DFT results

dimanganese arsenide (Mn2As) [P4/nmm] by r2SCAN+rVV10 => volume 15 Å³/atom; vs experiment: volume = 14.86 Å³/atom (diffraction)
B13As3 [P1] by r2SCAN+rVV10 => energy of formation -0.1 eV/atom
Fe2GaCrO6 [Cm] by r2SCAN+U => energy of formation -2.0 eV/atom
SrP [P-62m] by derived from diffusion Monte Carlo on cohesion (with LDA's fixed nodes) and from the RPA on formation and cohesion (on r2SCAN's orbitals) => shortfall of the RPA's cohesive energy 0.01 eV per atom
Fe2SnGe [R-3m] by r2SCAN meta-GGA (remark: the magnetic order is undecided) => largest atomic moment 2.55 μB, magnetisation 0.00 T, size of the spin polarisation at Fermi level 0.00 %, lead of parallel spins over the best other order -1 meV per magnetic atom
SnVF4 [P63/mmc] by r2SCAN+U+rVV10 => density 5.11 g/cm³, energy above competing phases 218 meV/atom, states at Fermi level 0.06 per eV per atom
MgIBr [P3m1] by r2SCAN+rVV10 => shear modulus 11 GPa, Young's modulus 29 GPa
Ca3AsP [Ibca] by r2SCAN meta-GGA => shear modulus 18 GPa, Young's modulus 47 GPa
Ta3Mo3C [P21/m] by r2SCAN meta-GGA => energy of formation -0.3 eV/atom
rhodium(IV) oxide (RhO2) [P-3m1] by r2SCAN meta-GGA => volume 12 Å³/atom
Cd4TeSe3 [P-4m2] by r2SCAN+rVV10 => volume 30 Å³/atom
TiMnGe2 [Pbam] by r2SCAN meta-GGA => shear modulus 80 GPa, Young's modulus 194 GPa
Pb3CdTeSe3 [Pm-3m] by r2SCAN+rVV10 => calculated band gap 0.0 eV
Hg4Se3IF [P-43m] by r2SCAN+rVV10 => energy of formation -0.5 eV/atom
Al2GeS [I-42d] by r2SCAN+rVV10 => density 3.04 g/cm³, energy above competing phases 49 meV/atom, cohesive energy 4.16 eV/atom
Ag2CoGe2Te5 [P21/c] by r2SCAN+rVV10 (remark: the magnetic order is undecided) => largest atomic moment 1.20 μB, magnetisation 0.05 T, size of the spin polarisation at Fermi level 65 %, lead of parallel spins over the best other order 0.0 meV per magnetic atom